Computed values

CdCl2 (R-3m) | DFT-r2SCAN (remark: doubtful) | hole effective mass mh* harmonically averaged over directions: 1.309 m₀
Nb2AsP (Imm2) | PET-OMat-S (machine-learned potential) | V/N: 17 Å³ per atom
Li4AgF5 (R-3m), (0001) in-plane biaxial strain of +3%, no out-of-plane cell relaxation | PET-MAD-S 1.6 (machine-learned potential) | ΔE vs. the undeformed cell: 8.451 meV atom⁻¹ | average in-plane stress (σxx + σyy)/2 (tensile > 0): 4.570 GPa
Ba3HfNb2O9 (P4/mmm) | DFT-PBEsol | mean density of states in a window of roughly ±0.4 eV centred on EF: 0.170 states/eV per atom
calcite-type InBO3 | DFT-PBE | a-axis lattice constant: 4.896 Å | c lattice constant: 15.74 Å | ρ: 5.294 g/cm^3 | mean nearest-neighbor separation: 1.550 Å [experimental value: a = 4.822, c = 15.438 Å (296 K, diffraction)]
AlTaO4 (Cmmm) | DFT-PBE | lowest optical-branch frequency at the BZ center (negative for an imaginary mode): 94.35 cm^-1 | relative permittivity εr (electronic contribution, averaged over directions): 4.656 | zero-frequency electronic refractive index (directional average): 2.158
rhombohedral Cr2S3 | DFT-PBEsol | max. atomic spin moment ms: 2.517 μB [experimental value: ordered moment = 1.36 μB (β, for Cr, 4.2 K, Cr II site)]
Ga2AlP3 (I-4m2) | HSE06@PBE | calculated smallest valence-to-conduction band gap at the same k-point: 2.496 eV
AgAlAs2P2 (C2) | DFT-PBE (remark: doubtful: it includes the strain energy of another functional's geometry) | formation enthalpy: -0.1 eV/atom
PbFe2ZrO6 (R3), +2% uniaxial strain along [0001] | SevenNet-0 (machine-learned potential) | V/N: 13 Å³ per atom
Ru2Co (Fmmm) | optB86b-vdW | formation enthalpy: 0.5 eV/atom
2H-WSe2 | DFT (LDA) | bulk elastic modulus: 64 GPa [experimental value: bulk modulus = 72 GPa]
Ti5Pt3Si8 (Pm) | PET-OMAD-S (machine-learned potential) | bulk elastic modulus: 142 GPa
FeZn5O6 (Cm) | MACE-MPA-0 (machine-learned potential) | GH: 33.29 GPa | Young's modulus (Voigt–Reuss–Hill average): 91.73 GPa | polycrystalline Poisson's ratio ν (Hill average): 0.378 | longitudinal sound speed in the polycrystalline material: 5.670 km s⁻¹ | vt (polycrystal): 2.513 km s⁻¹ | ΘD (elastic): 363.2 K
ordered Hf0.25Zr0.75O2 (C222) | DFT-PBEsol | V/N: 14 Å³ per atom
CrMnTe2 (Imm2) | MACE-MPA-0 (machine-learned potential) | GH: 22.16 GPa | Young's modulus (Voigt–Reuss–Hill average): 57.55 GPa | polycrystalline Poisson's ratio ν (Hill average): 0.298 | longitudinal sound speed in the polycrystalline material: 3.464 km s⁻¹ | vt (polycrystal): 1.857 km s⁻¹ | ΘD (elastic): 215.9 K
ScInN2 (R-3m), -4.5% uniaxial strain along [0001], other dimensions held | DFT-PBEsol | static dielectric constant ε0: 35
Li3PS4 (I-42m), (110) plane strained biaxially by -0.75% | GLLB-SC (remark: doubtful) | hole effective mass mh* harmonically averaged over directions: 1.564 m₀
InAlCO (P3m1) | DFT-PBEsol | V/N: 14 Å³ per atom
FeZnSSe (Cm), (001) plane strained biaxially by +1.6% | DFT-PBE | net magnetic moment μ: 0.0 μB/atom
NbWO4 (Cmmm), (001) plane strained biaxially by +2.4% | DFT-PBEsol | V/N: 12 Å³ per atom
CdMnSeTe (Cm) | DFT-PBEsol | a-axis lattice constant: 7.398 Å | lattice parameter b: 4.348 Å | c lattice constant: 7.526 Å | ρ: 5.426 g/cm^3 | mean nearest-neighbor separation: 2.555 Å | conventional unit-cell parameter β: 109.0 deg
Ag2AuSn (Fm-3m) | DFT-PBE | mean density of states in a window of roughly ±0.2 eV centred on EF: 0.277 states/eV per atom | average Fermi velocity: 11.10 10⁵ m/s
Li2ZnOSe (P4/mmm) | MACE-MPA-0 (machine-learned potential) | formation enthalpy: -1.3 eV/atom